Calculated properties

Calculations on ReWNa₂O₆ (space group P2₁/c, #14) with r2SCAN+rVV10 yield a theoretical density of 7.59 g/cm^3, an E_compound − E_competing phases of 27 meV atom⁻¹, a cohesion energy of 5.70 eV atom⁻¹ and an electronic density of states at the Fermi level N(EF) of 0.11 per eV per atom.
Calculations on NaAgCuFeO4 (space group P3m1) with r2SCAN+U yield a net magnetic moment μ of 0.38 Bohr magnetons per atom.
With HSE, we obtain for LiNa₅Si₂O₇ (space group P1̄, #2) a calculated direct gap Eg^dir of 5.52 eV.
Calculations on Ag₂PdS (space group Cmcm, #63) with r²SCAN yield a formation energy per atom of -0.20 eV atom⁻¹.
With r2SCAN+rVV10, we obtain for Mn₃Se₄ (space group Fd3̄m, #227) a formation energy per atom of -0.79 eV atom⁻¹.
With r2SCANh, we obtain for Al₂CuPN₄ (space group P4̄2m, #111) a V/N of 9.8 Å3/atom.
Calculations on Ga₂La₂SrO₇ (space group I4/mmm, #139) with PBE0 yield a V/N of 13.5 Å3/atom.
With r2SCAN+U, we obtain for KCrF6 (space group R-3) a reaction energy for F₂ evolution of 1.57 eV per molecule and a first-step weight loss due to F₂ release of 9.3 %.
With GGA-PBE, we obtain for Mo₆Sb₁₁Te₃ (space group Imm2, #44) a V/N of 22.6 Å3/atom.
Calculations on RhZnGa2 (space group P42nm) (no spin) with r²SCAN yield a V/N of 17.4 Å3/atom.
Calculations on RuTa₄C₃ (space group P3m1, #156) with r²SCAN yield a formation energy per atom of -0.57 eV atom⁻¹.
Calculations on Pb₂Mg₂LuK (space group P4/nmm, #129) with r²SCAN yield a V/N of 29.1 Å3/atom.
Calculations on Ca4Ta2O9 (space group C2) (no spin) with r²SCAN yield a formation energy per atom of -3.29 eV atom⁻¹.
With RPBE, we obtain for IrTaSi (space group F4̄3m, #216) (compare: structure) a GGA-RPBE atomic volume of 17.77 Å3/atom and a RPBE formation energy of -0.729 eV atom⁻¹. In experiments on IrTaSi (Pnma), the volume is 14.64 Å³/atom (diffraction).
Calculations on In₂ScI₇ (space group P1, #1) with r2SCAN+rVV10 yield a net magnetic moment μ of 0.00 Bohr magnetons per atom.
Calculations on Al₂SiCN₂ (space group P6₃mc, #186) with r2SCANh yield a formation energy per atom of -1.18 eV atom⁻¹.
Calculations on Ni₃Fe₂Th (space group P6/mmm, #191) (double counting: fixed, kelvin: 600) with PBEsol+DMFT at 600 K with a fixed double counting yield a share of the density of states projected onto magnetic ions at the poorer gap edge in dynamical mean-field theory (0 if there is no gap or a wide band sets it) of 0.0 %.
Calculations on MoMgCa₂O₆ (space group P2₁/c, #14) with an optimally tuned hybrid with spin-orbit coupling yield a calculated bandgap of 4.55 eV.
With the free ion's multiplets, we obtain for NaEu2SbO6 (space group R3) an effective magnetic moment of the free f ion at 300 K of 3.1 μB.
Calculations on ZrRe2Si6 (space group I4/mmm) with r²SCAN yield a bulk modulus K of 200 GPa.
Calculations on CuLi₅SbAs (space group Pmma, #51) with r²SCAN yield a formation energy per atom of -0.64 eV atom⁻¹.
With HSE, we obtain for lithium metaaluminate (LiAlO₂) (space group P6₃mc, #186) a calculated bandgap of 8.35 eV.
Calculations on barium hexafluorohafnate (BaHfF₆) (space group R3̄, #148) with r²SCAN yield a formation energy per atom of -4.16 eV atom⁻¹.
With GGA-PBE, we obtain for BiLaTe₃ (space group R3m, #160) a V/N of 38.7 Å3/atom.
With DD-r2SCANH, we obtain for AlLiSiS₄ (space group Pc, #7) a smallest vertical gap relative to the band gap Eg, both from DD-r2SCANH of 0.17 eV.
Calculations on FeAgSr₂O₅ (space group Ima2, #46) with r2SCAN+U yield a net magnetic moment μ of 0.00 Bohr magnetons per atom.
With PBE+U, we obtain for CsCr2F6 (space group C2/m) a theoretical density of 3.81 g/cm^3.
Calculations on tetragonal lanthanum fluoride selenide with r²SCAN yield a net magnetic moment μ of 0.00 Bohr magnetons per atom.
Calculations on Rb2Li3Mn3O8 (space group P222) with r2SCAN+U yield a formation energy per atom of -1.86 eV atom⁻¹.
Calculations on GaCaSr₄Si₂ (space group I4/mcm, #140) with r²SCAN yield a net magnetic moment μ of 0.00 Bohr magnetons per atom.
Calculations on SrSiF6 (space group Fm-3m) with PBE0 yield a calculated bandgap of 10.07 eV.
With r²SCAN, we obtain for ZrPbSr₂O₅ (space group Ima2, #46) a V/N of 16.7 Å3/atom.